Simulation summary

| crystal | space group | system | method | remark | theoretical energy band gap [eV] | experiment |
|---|---|---|---|---|---|---|
| Zr2CO | R-3m | - | RPBE | - | 0.00 | - |
| ZnHgTe2 | P-4m2 | +1% biaxial strain in the (001) plane | DFT (PBEsol) | doubtful: the gap is so narrow that the bands may be crossed or inverted | 0.05 | - |
| ordered NaCl0.75Br0.25 | I4/mmm, no. 139 | - | PW91 | - | 4.73 | - |
| Zn3Ru2 | P4_132, no. 213 | - | DFT (PBEsol) | - | 0.00 | - |
| Sr2ZnS3 | Pnma, no. 62 | under biaxial strain of -2.4% in the (001) plane | DFT (PBE) | - | 2.47 | - |
| Ta3W3N4 | P4mm, no. 99 | - | DFT (PBEsol) | - | 0.00 | - |
| AlN | F-43m | +1% uniaxial strain along [001] | DFT (PBEsol) | - | 3.14 | unstrained AlN (zincblende, F-43m): band gap 5.34 eV |
| YIn4N5 | I4/m, no. 87 | with the lattice vectors of YSc4N5 | DFT (PBE) | - | 0.94 | - |
| K2SrCdSb2 | Pmc2_1, no. 26 | - | HSE06+D3(BJ) | - | 0.99 | - |
| HfNb2Mo3N6 | P3m1, no. 156 | ε_[1-100] = +1.5%, uniaxial | DFT (PBEsol) | - | 0.00 | - |
| GeSiCSn | P3m1 | +0.8% biaxial strain in the (0001) plane | HSE06 hybrid DFT | doubtful: the step to a band edge, which was taken from another method's bands, may not hold here | 0.00 | - |
| beta-AlNi | - | - | DFT (PBE) | - | 0.00 | band gap 0 eV (CsCl structure, metallic, no gap) |
| Cs2Sn2Cl3Br3 | Pmm2, no. 25 | under biaxial strain of -2.4% in the (001) plane | HSE06 hybrid DFT | - | 1.05 | unstrained CsSnCl1.5Br1.5 (alloy, Pm-3m): band gap 2.26 eV (diffuse reflectance) |
| MgSiO3 | R3c | -1.2% biaxial strain in the (0001) plane | PBE0@PBE | - | 7.99 | unstrained MgSiO3 (enstatite, Pbca): band gap 8.8 eV (300 K, normal-incidence specular reflectance) |
| Zr3TiNb2N6 | Pm, no. 6 | ε_[100] = +1%, uniaxial | DFT (PBE) | - | 0.00 | - |
| NaYSi2O6 | P4/mmm, no. 123 | P = 4 GPa | vdW-DF-C09 | - | 4.15 | - |
| zirconium ditelluride | P-3m1, no. 164 | with the lattice vectors of IrTe2 | r2SCAN+rVV10 | - | 0.00 | - |
| Hf2ZrCN2 | C2, no. 5 | under biaxial strain of -2.4% in the (001) plane | DFT (PBE) | - | 0.00 | - |
| CaTlBi | F-43m, no. 216 | - | PBE+D3 | - | 0.00 | - |
| ordered MoS0.25Te1.75 | P3m1, no. 156 | - | LAK | doubtful: so small a gap may close between the k-points | 0.05 | - |
| ordered Hf0.75Zr0.25O2 | Pmm2, no. 25 | - | HSE06@PBE | - | 6.38 | - |
| SrPbTi2O6 | P4/mmm, no. 123 | under biaxial strain of +1% in the (001) plane | r2SCAN meta-GGA | - | 2.27 | Pb0.5Sr0.5TiO3 (alloy): optical gap 3.55 eV (film) |
| zinc-blende InP | F-43m | - | GW (G0W0 from LDA) | - | 1.00 | band gap 1.34 eV (zinc blende, 300 K) |
| ordered Hf0.25Ti0.75O2 | C2/m, no. 12 | - | GW (G0W0 from PBE) | - | 3.34 | - |